Computed values

Task: estimate the PET-OMat-S (machine-learned potential) result for TiAl3-type VPt3.
Answer: E_form -0.46 eV atom⁻¹
Experiment gives VPt3 (I4/mmm) a formation enthalpy of -110 kJ/mol (direct synthesis calorimetry at 1473 K).

Q: What does r²SCAN give for tetragonal Na4MgTe2BrCl in I4mm?
A: The hole effective mass (harmonic mean over directions) is 0.551 m_e.

Q: What does HSE06 give for SnSi3O8 in Cmmm?
A: The calculated largest eigenvalue gap in the neighborhood of the Fermi level is 5.477 eV and the calculated HOMO-LUMO gap is 5.477 eV.

Task: estimate the r²SCAN result for the H_O defect in tetragonal iridium oxide in P4_2/mnm (1/16 substitution).
Answer: D(E) averaged from about 0.4 eV below to about 0.4 eV above E_F 0.454 states/eV per atom

Q: What does LDA give for the (11-20) surface of SrPtAs in P63/mmc (6.3 Å film)?
A: The surface formation energy is 1.20 J m⁻².

Q: What does PBE give for trigonal Ba3Zn3AsPTeO14 in P3?
A: The mass per unit volume is 5.006 g/cc, the mean nearest-neighbour (NN) spacing is 1.897 angstrom, the unit cell dimension a is 8.712 angstrom, the cell length c is 5.377 angstrom, the mean nearest-neighbour (NN) distance of phosphorus for a coordination number of 4 is 1.561 angstrom and the mean nearest-neighbour (NN) distance of arsenic for a coordination number of 4 is 1.724 angstrom.

Task: estimate the r²SCAN result for monoclinic Sn2GeSi3N8 in Pm.
Answer: mass per unit volume 4.765 g/cc, mean nearest-neighbour (NN) spacing 1.785 angstrom, unit cell dimension a 7.997 angstrom, lattice parameter b 3.097 angstrom, cell length c 8.094 angstrom and lattice angle β of the conventional cell 118.3 degrees

Task: estimate the PBEsol result for monoclinic YSc2InGa2N6 in Cm (remark: doubtful).
Answer: hole effective mass (harmonic mean over directions) 0.636 m_e